With DFT (PBE), we obtain for AlHf$_{2}$TaO$_{8}$ (No. 82) a calculated smallest valence-to-conduction band gap at the same k-point of 3.756 eV.
With DFT (LDA), we obtain for CaMnSe$_{2}$ (No. 141) a calculated smallest valence-to-conduction band gap at the same k-point of 0.965 eV.
Calculations on Mg$_{3}$ZnO$_{4}$ (No. 166) (ε_[0001] = -0.5%, uniaxial) with DFT (PBE) yield a calculated smallest valence-to-conduction band gap at the same k-point of 3.200 eV.
Calculations on HfWO$_{5}$ (No. 107) with hybrid DFT (HSE06) yield a calculated smallest valence-to-conduction band gap at the same k-point of 2.965 eV.
Calculations on a free-standing 2D crystal of SbVC$_{2}$ (+1.2% in-plane biaxial strain) with hybrid DFT (HSE06) yield a calculated smallest valence-to-conduction band gap at the same k-point of 1.818 eV.
With PBE0, we obtain for VSeO4 (P21/c) (no spin) a calculated smallest valence-to-conduction band gap at the same k-point of 2.679 eV.
Calculations on CaCO$_{3}$ (calcium carbonate) (No. 62) with r2SCAN+D3(BJ) yield a calculated smallest valence-to-conduction band gap at the same k-point of 5.366 eV.
With HSE06@PBE, we obtain for GaY$_{5}$N$_{6}$ (No. 38) a calculated smallest valence-to-conduction band gap at the same k-point of 1.626 eV.
With HSE06@PBE, we obtain for Zn$_{2}$SSe (No. 156) (ε_[11$\bar{2}$0] = -1%, uniaxial) a calculated smallest valence-to-conduction band gap at the same k-point of 2.357 eV.
Calculations on Pb5S4Se (I4/mmm) with PW91 yield a calculated smallest valence-to-conduction band gap at the same k-point of 0.164 eV.
Calculations on YIn2AlN4 (I4/mmm) with DFT (PBE) yield a calculated smallest valence-to-conduction band gap at the same k-point of 0.745 eV.
Calculations on Pb$_{2}$HfZrO$_{6}$ (No. 160) (-1.2% (11$\bar{2}$0) biaxial strain) with DFT (PBE) yield a calculated smallest valence-to-conduction band gap at the same k-point of 2.927 eV.
With HSE06@PBE, we obtain for SnPtS$_{3}$Se (No. 156) (-0.8% (0001) biaxial strain) a calculated smallest valence-to-conduction band gap at the same k-point of 1.987 eV.
With PBE0@PBE, we obtain for BaCaYNbO6 (F-43m) a calculated smallest valence-to-conduction band gap at the same k-point of 5.546 eV.
With PBE0@PBE, we obtain for fluorite cadmium fluoride (+2% (111) biaxial strain) a calculated smallest valence-to-conduction band gap at the same k-point of 6.171 eV. Measurements on unstrained CdF2 (Fm-3m) find a smallest direct gap of 8.7 eV.
Calculations on YSc$_{2}$In$_{3}$N$_{6}$ (No. 8) (+2.4% (001) biaxial strain) with DFT (r2SCAN) yield a calculated smallest valence-to-conduction band gap at the same k-point of 1.715 eV.
With HSE06@PBE, we obtain for LaLuY$_{2}$O$_{6}$ (No. 156) (-0.75% (0001) biaxial strain) a calculated smallest valence-to-conduction band gap at the same k-point of 6.254 eV.
With HSE06@PBE, we obtain for Al$_{5}$InAs$_{6}$ (No. 157) a calculated smallest valence-to-conduction band gap at the same k-point of 2.246 eV.
With HSE06@PBE, we obtain for GaAlO$_{3}$ (No. 8) (-0.8% (001) biaxial strain) a calculated smallest valence-to-conduction band gap at the same k-point of 4.987 eV. In the lab, GaAlO3 (alloy, R-3c) shows a band gap of 6.45 eV (film, XPS energy-loss onset).
Calculations on GaP (gallium phosphide) (No. 166) (+1.5% (0001) biaxial strain) with HSE06@PBE yield a calculated smallest valence-to-conduction band gap at the same k-point of 1.784 eV. Measurements on unstrained GaP (F-43m) find a smallest direct gap of 2.76 eV (300 K).
With HSEsol, we obtain for marcasite-type iron diselenide (No. 58) a calculated smallest valence-to-conduction band gap at the same k-point of 2.050 eV.
Calculations on a free-standing 2D crystal of Sb$_{2}$Te$_{3}$ (antimony telluride) with HSE06@PBE yield a calculated smallest valence-to-conduction band gap at the same k-point of 1.137 eV.
Calculations on Al2PSb (R3m) (at 2 GPa) with DFT (r2SCAN) yield a calculated smallest valence-to-conduction band gap at the same k-point of 0.918 eV.
Calculations on Ta3NbO10 (Amm2) (+1.5% uniaxial strain along [100], other dimensions held) with hybrid DFT (HSE06) yield a calculated smallest valence-to-conduction band gap at the same k-point of 4.140 eV.